Simulation summary

- orthorhombic magnesium gallate (MgGa₂O₄) (space group Cmcm): HSE06 calculated smallest direct gap 4.885 eV
- tetragonal Rh₃In (space group I4/mmm): r2SCAN density of states within about 0.2 eV of the Fermi level 0.962 states/eV per atom, mean Fermi velocity 2.010 10⁵ m/s, Drude plasma energy (mean over directions) 2.560 eV, Drude plasma energy (in the basal plane) 2.481 eV, Drude plasma energy (along c) 2.711 eV, resistivity times mean free path, ρλ (mean over directions) 21.57 10⁻¹⁶ Ω m²
- pyrite-type tin dioxide (space group Pa3̄), +0.5% uniaxial strain along [111]: DD-RSH-CAM calculated band gap 3.73 eV [experiment: unstrained SnO2 (rutile, P42/mnm): band gap = 3.5 eV]
- orthorhombic Al₄NP₂As (space group Pmm2): r2SCAN lattice constant a 3.730 Å, lattice constant b 3.733 Å, lattice constant c 10.29 Å, density 3.001 g/cm³, mean distance to the nearest neighbour 2.232 Å
- orthorhombic La₄Pt₂Si₅Ge (space group Fmm2): HSE06 formation energy -1.08 eV/atom
- orthorhombic Si₃C (space group Imm2): PBEsol density of states within about 0.2 eV of the Fermi level 0.190 states/eV per atom
- RbLuTe2 (space group R-3m), on the lattice of CsLuTe2: LDA calculated band gap 1.04 eV
- rhombohedral KHCl₂ (space group R3̄m): optPBE-vdW lowest optical phonon at the zone centre (negative if imaginary) 67.70 cm⁻¹
- Hf2NiAl3 (space group R-3m): r2SCAN resistivity at 300 K 27.9 μΩ cm
- tetragonal Y₂ZrP₃ (space group I4/mmm), -1% biaxial strain in the (001) plane: r2SCAN volume 20.8 Å³/atom
- Pd2Ge (space group I4/mmm): r2SCAN+SOC density of states within about 0.2 eV of the Fermi level 0.308 states/eV per atom, mean Fermi velocity 8.975 10⁵ m/s, energy relative to the P-62m structure 80.73 meV/atom
- monoclinic Cu2GeS3 (space group Cc), +1.5% biaxial strain in the (010) plane: GLLB-SC calculated band gap 0.89 eV [experiment: unstrained Cu2GeS3 (Cc): band gap = 1.59 eV (exciton photoluminescence)]
- B-tantala, at 9 GPa: PBEsol static dielectric constant 30.8 [experiment: Ta2O5 (amorphous) at ambient pressure: static permittivity = 25]
- orthorhombic Ca₂SnSe₂S (space group Imm2), +2.25% biaxial strain in the (001) plane: MACE-MPA-0 (machine-learned potential) volume 27.1 Å³/atom
- monoclinic CuCd₂InSe₄ (space group Cm): r2SCAN+D3(BJ)-ATM volume 26.3 Å³/atom
- beta-CuCNS (space group P6₃mc): r2SCAN formation energy 0.10 eV/atom
- trigonal Na₆OS₂ (space group P3̄m1): PBEsol+D3(BJ) mean electronic relative permittivity 3.979, long-wavelength refractive index (mean over directions) 1.995, birefringence (extraordinary less ordinary index) 0.011
- cubic NbRuBi (space group F4̄3m): PBEsol volume 20.2 Å³/atom
- rhombohedral Pb₄SnSTe₄ (space group R3̄m), +1% biaxial strain in the (10-10) plane: PBEsol volume 31.6 Å³/atom
- Co2CuAl (space group I4/mmm): HSE06 (remark: doubtful: the cell isn't fully relaxed) volume 12.4 Å³/atom
- tetragonal NaZn₂GaO₄ (space group I4̄2m): MACE-MPA-0 (machine-learned potential) shear modulus (Hill average) 33.90 GPa, Young's modulus (Hill average) 91.53 GPa, elastic constant C11 134.2 GPa, elastic constant C12 85.03 GPa, elastic constant C13 91.47 GPa, elastic constant C33 114.0 GPa
- tetragonal InGaB₂N₄ (space group I4̄2m), +1.6% biaxial strain in the (110) plane: PET-OMat-S (machine-learned potential) volume 9.6 Å³/atom
- orthorhombic AgHSe (space group Aem2): PET-OMat-S+D3(BJ) (machine-learned potential) (remark: without LO-TO splitting) highest zone-center phonon 2251 cm-1
- hexagonal CsAcSe₂ (space group P6₃/mmc), -0.8% biaxial strain in the (11-20) plane: optB86b-vdW volume 37.5 Å³/atom
- cubic LiPtIn₂ (space group Fm3̄m): vdW-DF (remark: without LO-TO splitting) highest zone-center phonon 275 cm-1
- K4H3F (space group I4/mmm): r2SCAN lowest optical phonon at the zone centre (negative if imaginary) 88.10 cm⁻¹, mean electronic relative permittivity 2.409, long-wavelength refractive index (mean over directions) 1.552, birefringence (extraordinary less ordinary index) -0.001
- TiVMoCo (space group F-43m): r2SCAN calculated band gap 0.00 eV
- Zr3Te2Se (space group R32): HISS bulk modulus 116 GPa
- orthorhombic Mg₃CdIn₂Bi₂ (space group Fmmm): HSE06 density of states within about 0.4 eV of the Fermi level 0.323 states/eV per atom, highest zone-centre vibration of the computed cell 184.8 cm⁻¹, energy of mixing from Mg2InBi and Cd2InBi in the P4/mmm structure -8.796 meV/atom
- orthorhombic YRh₂Ga₂ (space group Fmmm): r2SCAN lattice constant a 5.964 Å, lattice constant b 5.968 Å, lattice constant c 9.909 Å, density 8.177 g/cm³, mean distance to the nearest neighbour 2.598 Å, mean distance from Ga to its 5 nearest neighbours 2.452 Å
- tetragonal manganese(II) sulfide (MnS) (space group I4̄m2): r2SCAN0 magnetic moment 0.00 μB/atom
- hexagonal SrPt₃Ga₂ (space group P6/mmm): r2SCAN volume 18.4 Å³/atom